DFT results

crystal	system	method	remark	calculated bandgap [eV]	measured
CdSb-type ZnSb	r²SCAN-relaxed geometry	DD-RSH-CAM	without spin–orbit coupling, which may invert its bands	0.51	band gap = 0.51 eV (single crystal, 295 K, infrared absorption)